DFT results

At the r2SCAN+D3(BJ)+SOC level, InGaSb2 in P-4m2, No. 115 shows an average volume per atom of 31 Å3/atom. According to PBEsol+D3(BJ), Si3As4 in Fd-3m, No. 227 has an E_f of 0.1 eV atom⁻¹. At the PBEsol level, LiTiRhPb in F-43m, No. 216 (at 2.5 gigapascals) shows a static ε_r of 35. According to PBEsol+SOC, V3Pd2 in I4/mmm, No. 139 has a calculated band gap of 0.0 eV. At the PBEsol level, Sb3GaS3Se3 in R3, No. 146 shows a minimum optical phonon frequency ω_min at the Γ point (imaginary modes negative) of 38.50 cm⁻¹. According to DD-RSH-CAM, ScGa2AlN4 in Amm2, No. 38 (+0.75% strain applied along the [100] axis) has a calculated band gap of 3.9 eV. According to r2SCAN+SOC, LaAgNiZn in R3m, No. 160 has a D(E) averaged from about 0.2 eV below to about 0.2 eV above E_F of 0.613 states/eV per atom and an average Fermi velocity of 4.328 10⁵ m/s. Experiment gives Ru (P63/mmc) a shear modulus of 172 GPa, a Young's modulus of 413.8 GPa (hcp), a C11 of 576.3 GPa and a C12 of 187.4 GPa (hexagonal, single crystal, 293 K, ultrasonic). At the r2SCAN level, Ru shows a D(E) averaged from about 0.2 eV below to about 0.2 eV above E_F of 0.786 states/eV per atom, an average Fermi velocity of 6.679 10⁵ m/s, a Voigt–Reuss–Hill shear modulus of 212.2 GPa, an E_Hill of 527.1 GPa, an elastic modulus C11 of 614.5 GPa and an elastic modulus C12 of 194.3 GPa.